According to r2SCAN, BaAg<sub>2</sub>SnTe<sub>4</sub> (space group I222) has a total magnetic moment per atom of 0.0 μB/atom.

According to r2SCANh, NaCu23Ta8Se32 (space group P-42m) has a total magnetic moment per atom of 0.0 μB/atom.

According to PBE0, CsHf2Sb3O12 (space group R-3c) has a total magnetic moment per atom of 0.0 μB/atom.

According to PBEsol, Ta<sub>2</sub>Cr<sub>2</sub>C<sub>3</sub> (space group R-3m) has a total magnetic moment per atom of 0.0 μB/atom.

According to r2SCAN, Y<sub>4</sub>Mg<sub>3</sub>Zn (space group P4/mmm) (remark: the magnetic order is undecided) has a total magnetic moment per atom of 0.1 μB/atom.

At the r2SCAN+U level, Lu2V2O7 (space group P-1) shows a total magnetic moment per atom of 0.2 μB/atom. When Lu2V2O7 (Fd-3m) is measured, the net moment is 0.176 μB/atom (at 5 K, by magnetisation measurements, on a polycrystal).

At the r2SCAN+D4 level, Nd<sub>3</sub>GaC<sub>3</sub> (space group P6<sub>3</sub>/m) (remark: 4f moments left out) shows a total magnetic moment per atom of 0.0 μB/atom.

According to r2SCAN+U, MnH2P2O7 (space group C2/c) has a total magnetic moment per atom of 0.0 μB/atom.

At the vdW-DF-cx level, hexagonal Sb<sub>2</sub>Te (space group P-3m1) shows a total magnetic moment per atom of 0.0 μB/atom.

According to r2SCAN+U, Ti2VO5 (space group Cmcm) has a total magnetic moment per atom of 0.0 μB/atom.

At the r2SCAN level, PrIr2Zn4 (space group P42/mnm, #136) (remark: 4f moments left out) shows a total magnetic moment per atom of 0.0 μB/atom.

According to r2SCAN+rVV10, Sc4SeS4 (space group C2/m) has a total magnetic moment per atom of 0.0 μB/atom.

At the r2SCAN+rVV10 level, Pd<sub>5</sub>PbSe<sub>2</sub> (space group I4/mmm) shows a total magnetic moment per atom of 0.0 μB/atom.

At the r2SCAN+rVV10 level, NdBi3 (space group I4/mmm) (remark: 4f moments left out) shows a total magnetic moment per atom of 0.0 μB/atom.

According to r2SCAN+rVV10, Bi<sub>5</sub>Al<sub>3</sub>Br<sub>12</sub> (space group R-3c) has a total magnetic moment per atom of 0.0 μB/atom.

At the r2SCAN+rVV10 level, NdDy (space group R3m) (remark: 4f moments left out) shows a total magnetic moment per atom of 0.0 μB/atom.

At the r2SCANh level, Mg<sub>26</sub>CdSe<sub>27</sub> (space group Fm-3m) shows a total magnetic moment per atom of 0.0 μB/atom.

According to B3LYP, Pb<sub>7</sub>ZnTi<sub>8</sub>O<sub>24</sub> (space group Pm) has a total magnetic moment per atom of 0.0 μB/atom.

At the r2SCAN level, PtCuIn<sub>4</sub> (space group P4/mmm) shows a total magnetic moment per atom of 0.0 μB/atom.

At the r2SCAN level, Y<sub>17</sub>CrZr<sub>6</sub>O<sub>36</sub> (space group P1) (remark: the magnetic order is undecided) shows a total magnetic moment per atom of 0.1 μB/atom.

According to r2SCAN, L12 ScPd<sub>3</sub> (space group Pm-3m) has a total magnetic moment per atom of 0.0 μB/atom.

At the r2SCAN level, Fe<sub>4</sub>Co<sub>3</sub> (space group R-3m) shows a total magnetic moment per atom of 2.4 μB/atom.

According to r2SCAN, Ca3In2As4 (space group Pnnm) has a total magnetic moment per atom of 0.0 μB/atom.

According to r2SCAN, Mn<sub>4</sub>Sb<sub>3</sub>Te (space group P-6m2) (remark: the magnetic order is undecided) has a total magnetic moment per atom of 0.0 μB/atom.